Q: What does PBE+D3(BJ) give for cubic intermetallic CuIn (Pm-3m)?
A: The energy of formation is 0.16 eV per atom.

Task: estimate the HSEsol result for orthorhombic W3MoSe8 (tungsten molybdenum selenide) (Pmm2) (under biaxial strain of -1.5% in the (010) plane).
Answer: computed band gap 1.32 eV

Task: estimate the r2SCAN result for orthorhombic Co4HfZrSi4 (cobalt hafnium zirconium silicide) (Cmmm) (uniaxial [010] strain of +1.5%).
Answer: density of states within about 0.2 eV of the Fermi level 0.442 states/eV per atom

Q: What does revPBE give for vacancy-ordered double perovskite cesium hexachlorotellurate(IV) (uniaxial [110] strain of -1.5%)?
A: The computed smallest direct gap is 2.850 eV.

Task: estimate the PBEsol result for cubic intermetallic Ru2NiAl (Fm-3m) (at 8 gigapascals).
Answer: lattice constant a 5.803 Å, density 9.784 g/cm³, mean distance to the nearest neighbour 2.513 Å, shortest distance from Ni to its first shell of neighbours 2.513 Å, longest distance from Ni to its first shell of neighbours 2.513 Å and change in volume -2.979 %

Q: What does PBE give for rutile iridium(IV) oxide (-4.5% (001) biaxial strain, out-of-plane dimension fixed)?
A: The density of states within about 0.2 eV of the Fermi level is 0.436 states/eV per atom, the energy relative to the unstrained cell is 88.91 meV/atom and the mean in-plane stress, positive in tension is -31.70 GPa.

Q: What does HSE06@PBE give for rhombohedral MgHgSe2 (magnesium mercury selenide) (R3m) (+1.6% (0001) biaxial strain, out-of-plane dimension fixed)?
A: The computed band gap is 0.87 eV.

Q: What does PBE give for trigonal YAlBN3 (P3m1)?
A: The mean electron mass is 0.34 electron masses.

Q: What does rSCAN give for cubic scandium(III) nitride (ScN) (F-43m) (constrained to the InN lattice)?
A: The computed band gap is 2.77 eV.
Measurements on unstrained ScN (rock salt, Fm-3m) find a band gap of 1.2 eV (ARPES).

Task: estimate the PBE result for rhombohedral intermetallic AgAl (R-3m) (under biaxial strain of -1.2% in the (0001) plane).
Answer: density of states within about 0.2 eV of the Fermi level 0.308 states/eV per atom and mean Fermi velocity 9.851 10⁵ m/s

Task: estimate the PW91 result for TiO2 (P3221) (-0.8% biaxial strain in the (0001) plane).
Answer: energy relative to the unstrained cell 0.471 meV/atom and mean in-plane stress, positive in tension -0.477 GPa

Task: estimate the PBE result for GaAlP2 (R3m) (at 0.5 GPa).
Answer: lowest optical phonon at the zone centre (negative if imaginary) 92.94 cm⁻¹

Q: What does PBE give for tetragonal SrAl2ZrO6 (strontium aluminum zirconium oxide) (P4/mmm) (at 6 gigapascals)?
A: The volume is 10.0 Å³ per atom.

Task: estimate the PBE result for hexagonal TaMo4CN4 (P-6m2).
Answer: energy of formation -0.47 eV per atom

Task: estimate the GFN1-xTB (tight binding) result for SnSi3C2Ge2 (P3m1).
Answer: elastic constant C33 202.0 GPa, elastic constant C44 33.70 GPa, Poisson's ratio (Hill average) 0.327, Vickers hardness (empirical estimate) 5.840 GPa, longitudinal speed of sound in a polycrystal 5.842 km/s and transverse speed of sound in a polycrystal 2.963 km/s

Q: What does r2SCAN give for orthorhombic Hf3TiSi4 (hafnium titanium silicide) (Cmmm)?
A: The density of states within about 0.2 eV of the Fermi level is 0.229 states/eV per atom.